Simulation summary

crystal, symmetry, system, experiment, theory, remark, result
tetragonal Na1 Sb1 Zn1 (100) surface, No. 129, 6.6 Å film, -, DFT-LDA, -, density of electronic states g(E) within roughly 0.2 eV on either side of the Fermi level 0.092 states/eV per atom
cubic spinel Cd2SnO4, -, -, Cd2SnO4 (Pbam): volume = 12.51 Å³/atom (diffraction), DFT (PBEsol), -, volume 13.9 Å^3/atom
trigonal C2 Si2 Ti3 V1, No. 156, "neutral carbon monovacancy (v_C) (next to 3 Ti and 3 V), 32-atom cell, from the pure elements", -, SevenNet-l3i5 (machine-learned potential), -, E_f 2.42 eV
monoclinic Ge1 Ru2 Si1, No. 4, -, -, DFT (PBE), -, formation energy -0.43 eV atom⁻¹
tetragonal Ge2 Hf1 O8 Zr1, No. 82, "substitutional antimony impurity at the germanium site (Sb_Ge) (site 2 of 2), 1 in 4", -, DFT (PBEsol), doubtful, ΔE_sub 2.65 eV
MgCdSe2, P63mc, "(10-10) surface, 11.2 Å film", -, PET-OMAD-S (machine-learned potential), -, E_surf 0.46 J m-2
rhombohedral C1 Si1 (11-20) surface, No. 166, 10.8 Å film, -, DFT (PBE), -, average nearest-neighbour interatomic distance 1.709 Å; height difference between the highest and lowest nuclei in the film 9.487 Å; shortest interatomic distance d_min 1.358 Å
C1 Fe3, -, "(100) surface slab, about 8 Å thick, with Os for the outermost Fe", -, DFT (r2SCAN), doubtful, work function Φ 5.18 eV
antifluorite K2S (111) surface, -, 8.5 Å film, -, DFT-LDA, -, electron affinity 1.47 eV
orthorhombic C3 Nb2 Ta1 (010) surface, No. 71, 4.4 Å film, -, DFT (PBEsol), -, work function Φ 3.44 eV
hexagonal Ga1 In1 Te2, No. 187, "substitutional cadmium impurity at the indium site (Cd_In), 1 in 8", -, PBE+D3(BJ), doubtful, total spin magnetic moment of the cell 0.325 Bohr magnetons; largest atomic spin magnetic moment 0.008 Bohr magnetons
tetragonal Cu1 O2 Sn1, No. 99, -, -, r²SCAN+D3(BJ), -, density of electronic states g(E) within roughly 0.2 eV on either side of the Fermi level 0.360 states/eV per atom; average vF 3.860 10⁵ m/s
Ba, Fm-3m, "(111) surface, 3.6 Å film", "Ba (bcc (A2), Im-3m): work function = 2.56 eV (photoelectric)", MS2, doubtful, work function Φ 2.18 eV
NaH, Fm-3m, -, -, GW (G0W0 from PBE), -, calculated energy band gap 6.12 eV
orthorhombic Ca1 F4 Zn1, No. 65, "substitutional aluminum impurity at the calcium site (Al_Ca), 1 in 4", -, DFT (PBEsol), -, ΔE_sub 2.92 eV
rhombohedral Bi1 Sb1 Se1 Te2, No. 160, "nanosheet, 3 layers", -, PBE+D3(BJ), doubtful, IP 4.94 eV
alpha-quartz GeO2, P3221, "(0001) surface, 9.5 Å film", -, DFT (PBEsol), -, electron affinity 4.90 eV
hcp Cu, -, -, -, DFT (r2SCAN), -, density of electronic states g(E) within roughly 0.2 eV on either side of the Fermi level 0.318 states/eV per atom; average vF 10.01 10⁵ m/s
ScRu, -, "(110) film, about 9 Å thick, with Hf for the outermost Sc", -, PBE+SOC, -, work function Φ 4.26 eV
Mg2CdO3, Immm, "(010) surface, 8.9 Å film", -, DFT (PBEsol), -, E_surf 0.75 J m-2
tetragonal Bi2 O2 S1, No. 139, "substitutional nitrogen impurity at the oxygen site (N_O), 1 in 10", -, DFT (PBEsol), -, calculated largest gap near EF 0.870 eV; calculated E_LUMO − E_HOMO 0.000 eV
O2 Zr1, -, "(001) surface slab, about 8 Å thick", -, DFT (PBEsol), -, IP 7.16 eV
trigonal C2 Ge1 Si2 Sn1, No. 156, "neutral germanium monovacancy (V_Ge) (site 2 of 2), 48-atom cell", -, DFT (r2SCAN), -, mean radial shift ⟨Δr⟩ of the defect's first neighbours (negative if inward) -0.544 Å; largest displacement of a host atom 1.870 Å
orthorhombic Al1 Co2 Ir1 Ti2, No. 38, -, -, PET-OMat-S (machine-learned potential), -, volume 13.6 Å^3/atom